Computed values

Within r2SCAN, Ti3O5 in C2/m is found to have an E_f of -3.23 eV per atom. As measured, Ti3O5 (C2/m) has a formation enthalpy of -2459 kJ/mol (298 K, Kubaschewski thermochemical tables).

Cu2MgSiSe3S in Cm was studied in r2SCANh, where its E_f equals -0.74 eV per atom.

Hf(CN2)2 in Pbcn was studied in r2SCAN+rVV10, where its E_f equals -0.64 eV per atom.

Y3Cu5 in Cmcm was studied in r2SCAN, where its E_f equals -0.24 eV per atom.

Within HSE06, ordered Mg0.5Zn0.5SiP2 in I-4 is found to have an E_f of -0.43 eV per atom.

Within r2SCAN, Ru2WSi in I4/mmm is found to have an E_f of -0.07 eV per atom.

Within r2SCAN0, Al2SnO5 in Cmcm is found to have an E_f of -2.71 eV per atom.

Within r2SCAN, RuCuAl2 in P4/mmm is found to have an E_f of -0.55 eV per atom.

Cu3VO4 in I-42m was studied in r2SCAN+rVV10, where its E_f equals -1.38 eV per atom.

Within HSE06, Sr2PtTiO6 in I4/m is found to have an E_f of -2.42 eV per atom.

Within r2SCAN+rVV10, Sm3TaO4Br6 in P63/m is found to have an E_f of -2.75 eV per atom.

Within r2SCAN, TiCrAs in P-62m (no spin) is found to have an E_f of -0.57 eV per atom.

ordered Cd0.5Zn0.5Te0.5Se0.5 in R3m was studied in r2SCAN+rVV10, where its E_f equals -0.57 eV per atom.

Within r2SCAN+rVV10, bcc Ca is found to have an E_f of 0.02 eV per atom.

Zr3Zn3N in Fd-3m was studied in r2SCAN, where its E_f equals -0.85 eV per atom.

CuPN2 in I-42d was studied in rev-vdW-DF2, where its E_f equals -0.23 eV per atom.